Calculated properties

Calculations on triclinic magnesium pyrovanadate (-2% equibiaxial strain in (010)) with DFT-PBEsol (remark: without LO-TO splitting) yield a highest phonon wavenumber at q = 0 (without LO–TO splitting) of 1035 cm-1. Calculations on tetragonal GeHfNbTi (space group P4mm) with DFT-HSE06 (remark: without LO-TO splitting) yield a highest phonon wavenumber at q = 0 (without LO–TO splitting) of 262 cm-1. Calculations on trigonal Al$_{2}$Mg$_{2}$S$_{3}$Te$_{2}$ (space group P-3m1) (under an applied pressure of 4.5 GPa) with r²SCAN+D3(BJ) (remark: without LO-TO splitting) yield a highest phonon wavenumber at q = 0 (without LO–TO splitting) of 605 cm-1. With MACE-MPA-0 (machine-learned potential), we obtain for tetragonal Al$_{8}$CoSc$_{2}$ (space group P4/mmm) (remark: without LO-TO splitting) a highest phonon wavenumber at q = 0 (without LO–TO splitting) of 359 cm-1. With DFT-r2SCAN, we obtain for tetragonal Pb$_{3}$Te$_{5}$Zn$_{2}$ (space group I-4m2) (remark: without LO-TO splitting) a highest phonon wavenumber at q = 0 (without LO–TO splitting) of 168 cm-1. With DFT-PBEsol, we obtain for rhombohedral GePb$_{2}$Sn$_{2}$ (space group R-3m) (remark: without LO-TO splitting) a highest phonon wavenumber at q = 0 (without LO–TO splitting) of 194 cm-1. Calculations on cubic perovskite strontium metasilicate (under an applied pressure of 5 GPa) with SG4 (remark: without LO-TO splitting) yield a highest phonon wavenumber at q = 0 (without LO–TO splitting) of 653 cm-1. With DFT-r2SCAN, we obtain for tetragonal GaInLi$_{2}$Se$_{4}$ (space group I-4) (under uniaxial strain of +3% in the [001] direction) (remark: without LO-TO splitting) a highest phonon wavenumber at q = 0 (without LO–TO splitting) of 355 cm-1. Calculations on La2MgZnN (space group P4/mmm) with DFT-HSE06 (remark: without LO-TO splitting) yield a highest phonon wavenumber at q = 0 (without LO–TO splitting) of 513 cm-1. With DFT-PBEsol, we obtain for Cd2SnS2Te (space group P3m1) (on the lattice of Cd2ZnS2Te) (remark: without LO-TO splitting) a highest phonon wavenumber at q = 0 (without LO–TO splitting) of 321 cm-1. With DFT-PBEsol, we obtain for tetragonal BaGaPdSi$_{2}$ (space group I4mm) (remark: without LO-TO splitting) a highest phonon wavenumber at q = 0 (without LO–TO splitting) of 292 cm-1. Calculations on orthorhombic NbSi$_{2}$TaW$_{2}$ (space group Fmm2) with MACE-MPA-0 (machine-learned potential) (remark: without LO-TO splitting) yield a highest phonon wavenumber at q = 0 (without LO–TO splitting) of 283 cm-1. With rVV10, we obtain for monoclinic ordered PtTe$_{0.25}$S$_{0.75}$ (space group Pm) (remark: without LO-TO splitting) a highest phonon wavenumber at q = 0 (without LO–TO splitting) of 307 cm-1. Calculations on trigonal BaLi$_{2}$Se$_{2}$ (space group P-3m1) (at the lattice parameters of Li$_{2}$SrSe$_{2}$) with DFT-PBEsol (remark: without LO-TO splitting) yield a highest phonon wavenumber at q = 0 (without LO–TO splitting) of 409 cm-1. With DFT-PBEsol, we obtain for tetragonal InN$_{4}$ScY$_{2}$ (space group P4/mmm) (-1.5% equibiaxial strain in (001)) (remark: without LO-TO splitting) a highest phonon wavenumber at q = 0 (without LO–TO splitting) of 485 cm-1. With PET-OMAD-S+D3(BJ) (machine-learned potential), we obtain for monoclinic BrI$_{3}$Sn (space group P2$_{1}$) (under an applied pressure of 3 GPa) (remark: without LO-TO splitting) a highest phonon wavenumber at q = 0 (without LO–TO splitting) of 263 cm-1. With DFT-PBEsol, we obtain for trigonal AsGa$_{3}$Sb$_{2}$ (space group P3m1) (remark: without LO-TO splitting) a highest phonon wavenumber at q = 0 (without LO–TO splitting) of 248 cm-1. With DFT-PBEsol, we obtain for Y4Au3Cd (space group P4/mmm) (on the lattice of Y4Au3Zn) (remark: without LO-TO splitting) a highest phonon wavenumber at q = 0 (without LO–TO splitting) of 182 cm-1. With PET-OMat-S (machine-learned potential), we obtain for tetragonal CuHfPd$_{2}$ (space group I4/mmm) (remark: without LO-TO splitting) a highest phonon wavenumber at q = 0 (without LO–TO splitting) of 195 cm-1. With DFT-PBEsol, we obtain for tetragonal ordered Ge$_{0.25}$Si$_{0.75}$ (space group P-4m2) (+0.75% equibiaxial strain in (001)) (remark: without LO-TO splitting) a highest phonon wavenumber at q = 0 (without LO–TO splitting) of 482 cm-1. In the lab, Ge0.25Si0.75 (diamond-type random alloy, Fd-3m) shows a highest zone-centre phonon of 502 cm⁻¹ (film, 300 K, Raman scattering). With DFT-HSE06, we obtain for tetragonal AuCu$_{2}$InSn$_{8}$ (space group I4/mmm) (remark: without LO-TO splitting) a highest phonon wavenumber at q = 0 (without LO–TO splitting) of 148 cm-1. Calculations on rhombohedral Sb$_{3}$ScSe$_{2}$Te$_{4}$ (space group R3m) with r²SCAN+D3(BJ) (remark: without LO-TO splitting) yield a highest phonon wavenumber at q = 0 (without LO–TO splitting) of 244 cm-1. With DFT-r2SCAN, we obtain for tetragonal BaN$_{2}$Si (space group I-42d) (+0.8% equibiaxial strain in (110)) (remark: without LO-TO splitting) a highest phonon wavenumber at q = 0 (without LO–TO splitting) of 992 cm-1. Calculations on La2GaAl2Ge (space group P-6m2) (+0.5% biaxial strain in the (0001) plane) with DFT-PBEsol (remark: without LO-TO splitting) yield a highest phonon wavenumber at q = 0 (without LO–TO splitting) of 340 cm-1. With PET-OMAD-S+D3(BJ) (machine-learned potential), we obtain for tetragonal KRbS (space group P4$_{2}$/mmc) (remark: without LO-TO splitting) a highest phonon wavenumber at q = 0 (without LO–TO splitting) of 193 cm-1. With r²SCAN+D3(BJ), we obtain for monoclinic lead tetrachloride (PbCl$_{4}$) (space group C2/c) (under an applied pressure of 3 GPa) (remark: without LO-TO splitting) a highest phonon wavenumber at q = 0 (without LO–TO splitting) of 350 cm-1. With HSEsol, we obtain for tetragonal Al$_{2}$Co$_{3}$Nb (space group P4/mmm) (remark: without LO-TO splitting) a highest phonon wavenumber at q = 0 (without LO–TO splitting) of 407 cm-1. With DFT-PBEsol, we obtain for SnHfSiGeO7 (space group P1) (-3.6% uniaxial strain along [001], other dimensions held) (remark: without LO-TO splitting) a highest phonon wavenumber at q = 0 (without LO–TO splitting) of 935 cm-1. Calculations on monoclinic CdHgSSe$_{3}$Zn$_{2}$ (space group Cm) (+0.75% equibiaxial strain in (001)) with PET-OMat-S (machine-learned potential) (remark: without LO-TO splitting) yield a highest phonon wavenumber at q = 0 (without LO–TO splitting) of 251 cm-1. Calculations on rhombohedral Pb$_{2}$S$_{3}$SeSn$_{2}$ (space group R-3m) (under uniaxial strain of -4.5% in the [0001] direction) with MACE-MPA-0 (machine-learned potential) (remark: without LO-TO splitting) yield a highest phonon wavenumber at q = 0 (without LO–TO splitting) of 236 cm-1. Calculations on B20 GeRu (under uniaxial strain of -0.5% in the [110] direction) with DFT-PBEsol (remark: without LO-TO splitting) yield a highest phonon wavenumber at q = 0 (without LO–TO splitting) of 302 cm-1. Calculations on trigonal C$_{2}$LaNY$_{2}$ (space group P-3m1) (-1% equibiaxial strain in (0001)) with DFT-HSE06 (remark: without LO-TO splitting) yield a highest phonon wavenumber at q = 0 (without LO–TO splitting) of 485 cm-1.